DFT results

## CoB [Pnma, orthorhombic]
LAK results
volume: 7.9 Å³ per atom
experimental value: volume = 7.86 Å³/atom (diffraction)